Simulation summary

r²SCAN+rVV10 with independent particles and HSE06's gap, where absorption reaches 1 per μm predicts that monoclinic Sn2OF2 (C2/m, no. 12) (remark: by direct transitions alone, 0.15 eV above the indirect gap) has a photon energy at which absorption reaches 1 per μm of 3.28 eV. r2SCAN predicts that Rb2PdH6 (Fm-3m) has an energy of formation of -0.28 eV/atom. r2SCAN predicts that rhombohedral CaSnO3 (R3c, no. 161) has a density of 5.43 g/cm³, an energy above competing phases of 27 meV/atom and a cohesive energy of 5.25 eV/atom. In experiments on CaSnO3 (perovskite type, Pnma), the density is 5.572 g/cm³ (X-ray cell volume). r²SCAN, with faces that a learned potential relaxed and DFT didn't predicts that CaMgCd4 (P6/mmm) has a formation energy of a 5 nm particle, from slabs that a learned potential relaxed and DFT didn't of -0.086 eV per atom. r²SCAN, with a core hole predicts that hexagonal CsAu3 (P6/mmm, no. 191) (element: Au) has a mean Au 4f7/2 binding energy with a core hole of 84.03 eV and a range of the Au 4f7/2 binding energies over the sites of 0.00 eV. HSE06 gives cubic Mg2SiO4 (Fd-3m, no. 227) a volume of 9.3 Å³/atom. As measured, it has a volume of 9.36 Å³/atom (diffraction). linear response in PBEsol gives Zr2NbH2 (I4/mmm) an electron-phonon coupling λ of 0.81. r2SCAN gives cubic LiGdIrH6 (F-43m, no. 216) an energy of formation of -0.55 eV/atom. Boltzmann equation in r²SCAN gives YCoO3 (Pnma) (temperature: 300) a mean lattice thermal conductivity at 300 K by the Boltzmann equation in r2SCAN of 10.34 W/(m K), a lattice thermal conductivity in r2SCAN at 300 K in the worst direction of 10.31 W/(m K), a ratio of the lattice thermal conductivity in r2SCAN at 300 K in the best direction to that in the worst of 1.0, a mean width of the phonons, as a share of their frequency, in r2SCAN at 300 K of 1.2 % and a share of the lattice thermal conductivity that is tunnelling between modes at 300 K by the Boltzmann equation in r2SCAN of 4 %. isotropic Eliashberg theory in PBEsol predicts that orthorhombic SrSn2 (Imma, no. 74) has a superconducting temperature by isotropic Eliashberg theory of 2.6 K. r²SCAN+rVV10 gives Na4Sb(PO4)3 (R32) a volume of 12.8 Å³/atom. r²SCAN+rVV10 predicts that trigonal RePt6Cu2 (P-3m1, no. 164) has a share of sunlight that a flat surface absorbs of 25 %, a plasmonic quality −ε1/ε2 at 633 nm of 0.70, a reflectance at 633 nm of 71 %, a transmittance of daylight through a film 10 nm thick of 18 %, a contrast of the reflectance between polarisations at 633 nm of 8 points and a mean ε2 of the transitions between bands from 800 to 2500 nm of 64.5. r²SCAN+rVV10 predicts that tetragonal RaBeBr4 (I4_1/a, no. 88) has a volume of 31.2 Å³/atom. PBE gives LiScRhSn (F-43m) a net moment of 0.00 μB/atom. r²SCAN+rVV10 gives La2Sb (I4/mmm) a calculated band gap of 0.00 eV. In experiments on La2Sb (I4/mmm), the band gap is 0 eV (a metal, no gap). HSE06 predicts that trigonal Ba2AcN2Cl (P-3m1, no. 164) has a calculated band gap of 1.40 eV.